Simulation summary

Formula, Space group, Case, measured, Functional, Remark, Result
monoclinic Cs2ZrCl4Br2, C2/m, -, -, optB88-vdW, -, theoretical maximum gap around the Fermi energy 3.184 eV; theoretical highest occupied to lowest unoccupied eigenvalue gap 3.184 eV
monoclinic Ba2ZnO3, C2/c, "oxygen-site hydrogen (site 1 of 4), 1 in every 12 substituted", -, PBEsol, -, theoretical maximum gap around the Fermi energy 2.762 eV; theoretical highest occupied to lowest unoccupied eigenvalue gap 0.000 eV
orthorhombic YAgSeTe, Cmm2, "neutral missing selenium atom, 32-atom supercell", -, DD-PBE0, -, theoretical maximum gap around the Fermi energy 1.532 eV; theoretical highest occupied to lowest unoccupied eigenvalue gap 1.532 eV
Ca2NiN2, I4/mmm, "Pd substituting for Ni, 1 in 6", -, r2SCAN, "doubtful: the run may have ended in a false, metastable or unconverged electronic or spin state", theoretical maximum gap around the Fermi energy 0.287 eV; theoretical highest occupied to lowest unoccupied eigenvalue gap 0.287 eV
orthorhombic Zn3S2Te, Imm2, "neutral tellurium-on-sulfur antisite, 30-atom supercell", -, evGW0@r2SCAN, -, theoretical maximum gap around the Fermi energy 2.526 eV; theoretical highest occupied to lowest unoccupied eigenvalue gap 2.526 eV
chalcopyrite CuGaS2, I-42d, "P substituting for Ga, 1 in 8", "undoped CuGaS2 (I-42d): band gap 2.5 eV (10 K, free-exciton photoluminescence)", AM05, -, theoretical maximum gap around the Fermi energy 1.023 eV; theoretical highest occupied to lowest unoccupied eigenvalue gap 1.023 eV
Sc6ReO12, R-3, -, -, HSE06, -, theoretical maximum gap around the Fermi energy 1.823 eV; theoretical highest occupied to lowest unoccupied eigenvalue gap 1.587 eV; highest spin magnetic moment among all atomic sites 0.549 μ_B
GaAl5P3As3, Pmm2, "neutral As vacancy (site 1 of 3), 24-atom cell", -, HSE06, -, theoretical maximum gap around the Fermi energy 1.052 eV; theoretical highest occupied to lowest unoccupied eigenvalue gap 0.000 eV
delafossite ScCuO2, R-3m, -, "optical gap 3.88 eV (3-layer polytype, powder, UV-vis absorption spectra)", DD-RSH-CAM, -, theoretical maximum gap around the Fermi energy 4.642 eV; theoretical highest occupied to lowest unoccupied eigenvalue gap 4.642 eV
LaVO4, P21/c, -, "band gap 3.4 eV (monoclinic monazite, powder, 300 K, diffuse reflectance)", TASK, -, theoretical maximum gap around the Fermi energy 4.280 eV; theoretical highest occupied to lowest unoccupied eigenvalue gap 4.280 eV
rhombohedral Al6As5Sb, R3, -, -, MVS, -, theoretical maximum gap around the Fermi energy 2.306 eV; theoretical highest occupied to lowest unoccupied eigenvalue gap 2.306 eV
Cu2CdSiSe2Te2, C2, "Sb substituting for Si, 1 in 5", -, HSE06, doubtful, theoretical maximum gap around the Fermi energy 0.461 eV; M_tot per cell 1 μ_B
cubic RhSbSe, P213, "antimony-site lead, 1 in every 16 substituted", -, TPSS, -, theoretical maximum gap around the Fermi energy 0.607 eV; theoretical highest occupied to lowest unoccupied eigenvalue gap 0.000 eV
monoclinic Cd7SSe2Te4, Cm, "cadmium-site indium (site 4 of 7), 1 in every 14 substituted", -, HSE06, -, theoretical maximum gap around the Fermi energy 0.746 eV; theoretical highest occupied to lowest unoccupied eigenvalue gap 0.000 eV
FrIBrCl, R3m, "neutral F interstitial, 32-atom cell", -, DD-RSH-CAM, -, theoretical maximum gap around the Fermi energy 3.725 eV; theoretical highest occupied to lowest unoccupied eigenvalue gap 3.725 eV; M_tot per cell 1 μ_B; highest spin magnetic moment among all atomic sites 0.348 μ_B
rhombohedral In7P3As4, R3m, -, -, HSE06, -, theoretical maximum gap around the Fermi energy 0.712 eV; theoretical highest occupied to lowest unoccupied eigenvalue gap 0.712 eV
orthorhombic InGaAl2N4, Amm2, "neutral missing indium atom, 32-atom supercell", -, r2SCAN, -, theoretical maximum gap around the Fermi energy 0.511 eV; theoretical highest occupied to lowest unoccupied eigenvalue gap 0.430 eV
orthorhombic MgScAg2F7, Imm2, "fluorine-site oxygen (site 1 of 6), 1 in every 28 substituted", -, HSE06, -, theoretical maximum gap around the Fermi energy 2.061 eV; theoretical highest occupied to lowest unoccupied eigenvalue gap 2.061 eV; M_tot per cell 1 μ_B; highest spin magnetic moment among all atomic sites 0.579 μ_B
orthorhombic gallium(III) selenide, Imm2, "gallium-site aluminum, 1 in every 18 substituted", "undoped Ga2Se3 (β, Cc): band gap 2.04 eV (77 K, indirect, electroabsorption)", HSE06, -, theoretical maximum gap around the Fermi energy 1.679 eV; theoretical highest occupied to lowest unoccupied eigenvalue gap 1.679 eV
rhombohedral Rb3BiF6, R3, "neutral missing rubidium atom (site 3 of 3), 30-atom supercell", -, DD-RSH-CAM, doubtful, theoretical maximum gap around the Fermi energy 4.727 eV
monoclinic Ni3Se4O10Cl2, C2/m, "nickel-site iron (site 1 of 2), 11.1% Fe doping", -, N12, not the ground state; doubtful, theoretical maximum gap around the Fermi energy 0.848 eV
kesterite Cu2ZnSnSe4, I-4, "Re substituting for Cu (site 1 of 2), 1 in 10", "undoped Cu2ZnSnSe4 (kesterite, I-4): band gap 1.0 eV (approximate value)", HSE06, -, theoretical maximum gap around the Fermi energy 0.464 eV; theoretical highest occupied to lowest unoccupied eigenvalue gap 0.000 eV
InAl3AsSb3, Pm, "neutral Sb vacancy (next to 2 Al and 2 In), 32-atom cell", -, optB88-vdW, -, theoretical maximum gap around the Fermi energy 0.257 eV; theoretical highest occupied to lowest unoccupied eigenvalue gap 0.000 eV
Mg3CdZn3O7, R3m, -, -, PBEsol, -, theoretical maximum gap around the Fermi energy 0.619 eV; theoretical highest occupied to lowest unoccupied eigenvalue gap 0.619 eV